Crystal	Space group	Case	Functional	Remark	Result	measured
Mg₃HgSe₂Te₂	R3m	-	LDA+U	-	calculated smallest direct gap 0.390 eV	-
ZrHf2Ru3	P4/mmm	-	r²SCAN	-	resistivity times mean free path, ρλ (along c) 21.83 10⁻¹⁶ Ω m²	-
Cu₂SnTe₃	Imm2	(001) plane strained biaxially by +1.6%	r²SCAN	-	volume 29.1 Å³/atom	-
SrMg₂As₂	P3̄m1	under uniaxial strain of +4.5% in the [0001] direction, other dimensions fixed	PET-OMAD-S (machine-learned potential)	-	energy relative to the unstrained cell 11.98 meV/atom; uniaxial stress, positive in tension 3.406 GPa	-
LiO8	P-1	-	PBEsol	doubtful: it includes the strain energy of another functional's geometry	energy of formation -0.34 eV/atom	-
Zn₄HgO₅	I4/m	-	LDA	-	bulk modulus 195 GPa	-
YTiRu2	P4/mmm	-	r²SCAN	-	calculated band gap 0.00 eV	-
Al₂Se₃	Cc	-	AM05	-	volume 25.2 Å³/atom	volume 24.63 Å³/atom (diffraction)
MoPt₂Ag	P4/mmm	-	HISS+SOC	-	density of states within about 0.2 eV of the Fermi level 0.403 states/eV per atom; mean Fermi velocity 6.530 10⁵ m/s	-
Zr₆Al₂GaC₃	C2/m	(001) plane strained biaxially by -3%	PET-OMAD-S (machine-learned potential)	without LO-TO splitting	top optical phonon 638 cm-1	-
TiMnGa	I4mm	-	r²SCAN	-	shear modulus (Hill average) 91.80 GPa; Young's modulus (Hill average) 233.4 GPa; elastic constant C11 288.2 GPa; elastic constant C12 112.6 GPa; elastic constant C13 126.8 GPa	-
MgPt5	Cmmm	-	PBEsol	-	volume 15.0 Å³/atom	-